Calculated properties

r²SCAN predicts that monoclinic Na2CO3 has a calculated smallest direct gap of 4.960 eV.
PBEsol gives ordered Ga0.2Al0.8P0.2As0.8 [R3m] (remark: doubtful) an electron effective mass of 0.10 electron masses.
LAK gives TiVSi4 [Amm2] a density of states within about 0.2 eV of the Fermi level of 0.416 states/eV per atom.
SevenNet-0 (machine-learned potential) predicts that KBaTi2O6 [P4/mmm] (+0.8% biaxial strain in the (001) plane) has a volume of 12.9 Å³ per atom.
PET-MAD-S 1.6+D3(BJ) (machine-learned potential) gives Cd6S3Se2Te [Cm] a shear modulus (Hill average) of 14.05 GPa and a Young's modulus (Hill average) of 38.76 GPa.
rev-vdW-DF2 gives YGe2SbTe5 [P3m1] (-0.75% biaxial strain parallel to (0001)) a volume of 30.0 Å³ per atom.
PBE gives ordered W0.25Mo0.75N [Fmm2] a formation energy of -0.34 eV per atom.
PBEsol predicts that CuRuMoNi [F-43m] has a volume of 12.8 Å³ per atom.
PBE+D3(BJ) gives Al4SbPS3 [P-6m2] (at p = 2 GPa) a volume of 19.9 Å³ per atom.
PBEsol predicts that NbTi4N5 [R-3m] has a formation energy of -1.78 eV per atom.
PBE predicts that ordered LaNiGa1.5Al0.5 [Amm2] (-1.5% biaxial strain parallel to (010)) has a density of states within about 0.2 eV of the Fermi level of 0.690 states/eV per atom, an energy relative to the unstrained cell of 5.649 meV/atom and a mean in-plane stress, positive in tension of -2.848 GPa.
HSE06@PBE gives rutile-type SiO2 (+1.2% [100]/[001] shear strain) a calculated band gap of 7.84 eV. Measurements on unstrained SiO2 (P42/mnm) find an optical gap of 8.75 eV (single crystal, 290 K, optical absorption threshold).
vdW-DF-cx predicts that LiCr3O8 [Pnnm] (+2% [001] uniaxial strain) (remark: not the ground state) has a magnetic moment of 0.25 μB per atom.
PBEsol predicts that CSi3 [R3m] has a volume of 14.3 Å³ per atom.
HSE06@PBE gives Ga2S2Se [Imm2] a calculated band gap of 1.38 eV.
HSE06@PBE gives HfO2 [P42/nmc] (-1% uniaxial strain along [001]) a calculated smallest direct gap of 6.540 eV. As measured, unstrained HfO2 (phase not stated) has a smallest direct gap of 5.9 eV.
LDA gives a nanosheet of GeBi2Te4 (in-plane εxx = εyy = +1.5%) (remark: doubtful) an ionization energy of 5.58 eV.
PBE predicts that Ta3WC2 [P-3m1] (P-3m1 configuration, 25% heteroatomic pairs) (remark: doubtful: it includes the strain energy of another functional's geometry) has a formation energy of -0.51 eV per atom.
LAK gives Rh [Fm-3m] a density of states within about 0.2 eV of the Fermi level of 1.371 states/eV per atom, a mean Fermi velocity of 5.863 10⁵ m/s, a shear modulus (Hill average) of 134.8 GPa, a Young's modulus (Hill average) of 336.3 GPa, an elastic constant C11 of 359.3 GPa and an elastic constant C12 of 153.8 GPa. Measurements on it find a shear modulus of 147 GPa (fcc, 298 K, annealed), a Young's modulus of 370 GPa, a C11 of 413 GPa (fcc, 300 K) and a C12 of 194 GPa (single crystal).
PBEsol gives TaTiAl10 [P312] a density of states within about 0.4 eV of the Fermi level of 0.598 states/eV per atom.
PBEsol gives 4H-SiC a static dielectric constant of 10.6. Measurements on it find a static permittivity of 10 (4H, 298 K, undoped).
PBEsol gives rock-salt SrTe [Fm-3m] a volume of 36.1 Å³ per atom.
LDA predicts that Pb2ZrTiO6 [R3m] (-0.8% biaxial strain in the (0001) plane) has a volume of 12.8 Å³ per atom.
PBE0 predicts that rutile GeO2 [P42/mnm] has a calculated smallest direct gap of 4.662 eV. Experimentally, it has a band gap of 4.68 eV (rutile, 10 K, optical absorption).
PBE gives ordered In0.5Al0.5Sb [R3m] (+6.75% [1-100]/[0001] shear strain) a mean distance to the nearest neighbour of 2.734 Å, a shortest distance from Al to its first shell of neighbours of 2.693 Å and a longest distance from Al to its first shell of neighbours of 2.779 Å.
PBE predicts that NiAs-type CrSb has a density of states within about 0.2 eV of the Fermi level of 0.553 states/eV per atom, a mean Fermi velocity of 4.672 10⁵ m/s, a spin polarisation near the Fermi level of 33.98 % and a largest spin moment on one atom of 2.856 μB. Experimentally, it has an ordered moment of 2.7 μB (B8_1 (NiAs type), for Cr, given as 2S, below Neel point, neutron diffraction).
LDA (VWN) gives NaCl-type SnSb a density of states within about 0.2 eV of the Fermi level of 0.451 states/eV per atom and a mean Fermi velocity of 13.49 10⁵ m/s.
PBE predicts that CuMn2BiTe4 [Cm] (+1.5% biaxial strain parallel to (010)) has a magnetic moment of 1.24 μB per atom.
PBE gives W2Re [Fmmm] (+2% equibiaxial strain in (001), other strain components zero) a density of states within about 0.2 eV of the Fermi level of 0.790 states/eV per atom and a mean Fermi velocity of 6.381 10⁵ m/s.
rSCAN gives ordered Hf0.5Ti0.5N [P-6m2] (remark: doubtful: it includes the strain energy of another functional's geometry) a formation energy of -1.89 eV per atom.
PBE gives ScIn3B3 [R3m] (+4.5% equibiaxial strain in (0001), other strain components zero) a density of states within about 0.2 eV of the Fermi level of 0.411 states/eV per atom.
PET-OMAD-S (machine-learned potential) gives ordered InP0.25As0.5Sb0.25 [Cm] a bulk modulus of 52 GPa.